Formula	Space group	Case	measured	Theory	V/N [Å^3/atom]
Rb3NbO8	I-42m	-	-	SevenNet-0 (machine-learned potential)	18.0
Au₄In₃Sn	Pmm2, #25	+3% isotropic strain within the (010) plane	-	PBE	22.4
Ca2AsBr	P-6m2	-	-	PBE	33.7
wurtzite LiCl	-	-	LiCl (Fm-3m): volume = 17.00 Å³/atom (diffraction)	PET-OMAD-S (machine-learned potential)	20.1